BaCdAu2Ga (#119) | r2SCAN+D3(BJ)-ATM+SOC | volume per atom: 24.1 Å³ per atom
In6Te3Se2S (P1) | rVV10 | volume per atom: 30.7 Å³ per atom
beta-MgAgSb, +2.25% (100) biaxial strain | SCAN+rVV10 | volume per atom: 22.3 Å³ per atom [experiment: unstrained MgAgSb (I-4c2): volume 22.27 Å³/atom (diffraction)]
NbMo4 (#2) | PET-MAD-S 1.6 (machine-learned potential) | volume per atom: 16.2 Å³ per atom